Calculated properties

formula	symmetry	expt.	functional	remark	result
tetragonal Rh₄IrZn₅ intermetallic	P4/mmm	-	r²SCAN	-	atomic volume 13.3 Å3/atom
CaPdCu4	F-43m	-	r²SCAN	-	formation energy from the elements -0.20 eV atom⁻¹
orthorhombic YMnAl₃ intermetallic	Pnma	-	r²SCAN	-	plasma energy ħω_p 3.00 eV; vF,rms 3.85 ×10⁵ m/s; electrical resistivity times electron MFP 23.3 ×10⁻¹⁶ Ω m²; smallest principal plasma frequency 1.97 eV; maximum plasma frequency 3.86 eV; resistivity scaling figure of merit ρλ for the best axis 15.3 ×10⁻¹⁶ Ω m²
tetragonal strontium platinum germanide SrPt₄Ge₂	P4₂/mnm	-	r²SCAN	-	450 nm reflectance 50 %; 550 nm reflectance 59 %; 633 nm reflectance 58 %; 650 nm reflectance 58 %
MnCo10B3	Fm-3m	-	r²SCAN	-	bulk modulus B0 206 GPa
cubic platinum indium boride Pt₆In₂B	Fm3̄m	-	r²SCAN	-	density of states at the Fermi level with spin-orbit coupling 0.41 per eV per atom
CsMgAlH6	Imma	-	r²SCAN	-	electron effective mass m* 0.73 m_0
rhombohedral Ca₄MgZn₂ intermetallic	R3̄m	-	r²SCAN	-	plasma energy ħω_p 2.93 eV; vF,rms 3.90 ×10⁵ m/s; electrical resistivity times electron MFP 25.2 ×10⁻¹⁶ Ω m²; smallest principal plasma frequency 2.78 eV; maximum plasma frequency 3.20 eV; resistivity scaling figure of merit ρλ for the best axis 22.2 ×10⁻¹⁶ Ω m²
Ni4ZnSn	C2/m	-	r²SCAN	-	N_3d(EF) of Ni in states/(eV·Ni atom) 0.71; N_3d(EF) of Zn in states/(eV·Zn atom) 0.017; N_5s(EF) of Sn in states/(eV·Sn atom) 0.079; N_5p(EF) of Sn in states/(eV·Sn atom) 0.28
Sc4IrAu2	R-3m	-	r²SCAN	-	mean Bader atomic volume of scandium 11.8 Å3; mean Bader atomic volume of iridium 27.1 Å3; mean Bader atomic volume of gold 34.2 Å3
K2NbI2Br4	C2/m	-	HSE06	-	largest magnitude of the magnetisation integrated over one Nb-centred atomic sphere 0.69 μB
NbOCl3	P42/mnm	volume = 23.40 Å³/atom (diffraction)	r2SCAN+rVV10	-	atomic volume 22.5 Å3/atom
monoclinic CrCsHO₄	P2₁/c	-	r²SCAN	-	electron effective mass me* at 2° from c 3.7 m_0; electron effective mass along b 4.5 m_0; me* at 2° from the (100) plane normal 42 m_0
Cs3Sn2I9	P-3m1	-	r2SCAN+rVV10	-	Sn–I nearest-neighbor distance 2.87 Å; Cs–I nearest-neighbor distance 4.12 Å
orthorhombic Sr₂Ni₃ intermetallic	Cmce	-	r²SCAN	-	imaginary part of the interband dielectric function at 3 eV 10; imaginary part of the interband dielectric function at 5 eV 4.5
orthorhombic F₂Mn₃O₄Si	Pnma	-	r2SCAN+U	-	zz component of the Si electric-field-gradient tensor in its principal axis system -1.74 ×10²¹ V/m²; Si-site field-gradient asymmetry parameter 0.25; zz component of the F electric-field-gradient tensor in its principal axis system -5.65 ×10²¹ V/m²; F-site field-gradient asymmetry parameter 0.60
tetragonal Ba₂GeIr₂Si	P4mm	-	r2SCAN+rVV10	-	atomic volume 27.9 Å3/atom
tetragonal rubidium manganese telluride RbMnTe₂	I4̄m2	-	r2SCAN+rVV10	-	average QTAIM charge of Rb 0.78 e; average QTAIM charge of Mn 0.93 e; average QTAIM charge of Te -0.85 e
Ti3RhPdIn3	P-6	-	r²SCAN	-	average QTAIM charge of Ti 1.34 e; average QTAIM charge of Rh -1.65 e; average QTAIM charge of Pd -1.36 e; average QTAIM charge of In -0.34 e
tetragonal yttrium rhodium phosphide YRh₄P₂	P4₂/mnm	-	r²SCAN	-	plasma energy ħω_p 4.11 eV; vF,rms 4.03 ×10⁵ m/s; electrical resistivity times electron MFP 12.4 ×10⁻¹⁶ Ω m²; smallest principal plasma frequency 3.29 eV; maximum plasma frequency 5.39 eV; resistivity scaling figure of merit ρλ for the best axis 7.50 ×10⁻¹⁶ Ω m²
triclinic calcium lead aluminum fluoride Ca₂PbAlF₉	P1̄	-	HSE06	-	computed minimum direct band gap 7.43 eV; computed Eg^SOC 6.74 eV; computed spin-orbit-corrected direct band-gap energy 6.74 eV
monoclinic strontium palladium titanium oxide Sr₂PdTiO₆	P2₁/c	-	r²SCAN	-	Ti–O nearest-neighbor distance 1.95 Å; Pd–O nearest-neighbor distance 1.99 Å; Sr–O nearest-neighbor distance 2.54 Å
tetragonal lanthanum cobalt nitride LaCoN	P4₂/mmc	-	r²SCAN	With all its spins parallel, the crystal lies 7.9 meV per spin above this order in r2SCAN, which is far more than in the model. So its spins don't follow the model, and none of these values can be relied on	Curie-Weiss temperature θCW 715 K
Sr3Sc2ZrAs6	C2/m	-	r2SCAN+rVV10	-	ρλ product along the least favorable axis 39.7 ×10⁻¹⁶ Ω m²
orthorhombic magnesium gold germanide Mg₂AuGe	Pmmn	-	r²SCAN	-	CIELAB lightness L* 92; redness (a*) -1; CIE b* 4; chroma C* 4
tetragonal bismuth copper oxyselenide (BiCuOSe)	P4/nmm	-	r²SCAN	-	valence-band separation Ev1 − Ev2 0.00 eV
ScPdSn	P-62c	-	r²SCAN	-	density of states at the Fermi level with spin-orbit coupling 0.33 per eV per atom
Tl2SrBr4	C2/m	-	r2SCAN+rVV10	-	number of 6s electrons per thallium atom in filled states 1.9; VBM-referenced center of mass of the occupied Tl 6s partial DOS -3.28 eV; number of 6p electrons per thallium atom in filled states 0.8; number of 4p electrons per bromine atom in filled states 5.6; VBM-referenced center of mass of the occupied Br 4p partial DOS -1.26 eV
orthorhombic barium beryllium zirconium sulfide Ba₂BeZrS₅	Cmc2₁	-	r2SCAN+rVV10	-	Be–S nearest-neighbor distance 2.04 Å; Zr–S nearest-neighbor distance 2.49 Å; Ba–S nearest-neighbor distance 3.01 Å
monoclinic C₁₃H₉CoNO₅	C2/c	-	r2SCAN+rVV10	-	conduction-band effective mass at 33° from [101] 2.6 m_0; conduction-band effective mass at 20° from [101̄] 4.0 m_0; electron effective mass along b 6.8 m_0
LaAu2(SO4)4	C2/m	-	r²SCAN	-	hole effective mass along a direction 11° from [101] 5.0 m_0; mh* along b 5.2 m_0; hole effective mass along a direction 8° from [101̄] 35 m_0
orthorhombic Y₂Zn₅Ga₃ intermetallic	Ibam	-	r²SCAN	-	imaginary part of the interband dielectric function at 0.5 eV 41; imaginary part of the interband dielectric function at 0.75 eV 26; imaginary part of the interband dielectric function at 1 eV 21; imaginary part of the interband dielectric function at 1.25 eV 21; imaginary part of the interband dielectric function at 1.5 eV 23; imaginary part of the interband dielectric function at 2 eV 18